Computed values

## Si31P2Se32S31 (P1, no. 1)
HSE06 hybrid DFT results
computed VBM–CBM gap: 1.3 eV

## AgCuMgSiS4 (I-4), (110) surface, slab: large
the study of adsorption in HSE06 (starting from r2SCAN's structures) results
adsorption energy E_ads of CO calculated with the HSE06 hybrid functional: -0.63 eV

## Fe4CoTe4 (I4, no. 79)
r2SCAN meta-GGA results
modulus of elasticity in shear: 23 GPa
elastic modulus (E): 61 GPa

## Ir16Y7AsO48 (Cm, no. 8)
r2SCAN meta-GGA results
average volume per atom: 12 Å3/atom

## Cd2HgF6 (P-6, no. 174)
r2SCAN+rVV10 results
net magnetization: 0.0 Bohr magnetons per atom

## VMnCuO4 (Cmcm, no. 63)
r2SCAN meta-GGA results
largest local moment: 4.10 Bohr magnetons
spontaneous magnetization: 0.00 T
ferromagnetic stabilization energy relative to the lowest competing magnetic order: -15 meV per magnetic atom

## (10-13) Cs3As surface (P63cm, no. 185)
r2SCAN+rVV10 results
remark: perhaps lowered by a distortion
surface energy γ: 0.3 J m⁻²

## Co8AgLi7C32O32 (R3m, no. 160)
HSE06 hybrid DFT results
computed fundamental gap including spin–orbit effects: 4.62 eV

## PtSrBa (R-3m, no. 166)
vdW-DF-cx results
average volume per atom: 34 Å3/atom

## Ca15LaHf15AsO48 (P1)
r2SCAN meta-GGA results
B0: 160 GPa

## GeS2 (Fd-3m)
r2SCAN+rVV10 results
average volume per atom: 19 Å3/atom
observed: GeS2 (I-42d): volume = 22.88 Å³/atom (diffraction)

## (12-1) Sc5La3O12 surface (Pm, no. 6)
r2SCAN meta-GGA results
surface energy γ: 1.2 J m⁻²

## Ru3Pt (P-6m2), (0001) surface, slab: large
RPBE results
H adsorption energy (RPBE): -0.52 eV

## NiAs2O6 (P-31m)
r2SCAN meta-GGA results
modulus of elasticity in shear: 97 GPa
elastic modulus (E): 246 GPa

## Nb3SrCl3F6 (C2/m, no. 12)
r2SCAN meta-GGA results
net magnetization: 0.0 Bohr magnetons per atom

## Cd2SiO4 (Pnma, no. 62)
HSE06 hybrid DFT results
computed minimum direct band gap: 3.35 eV
computed fundamental gap including spin–orbit effects: 3.34 eV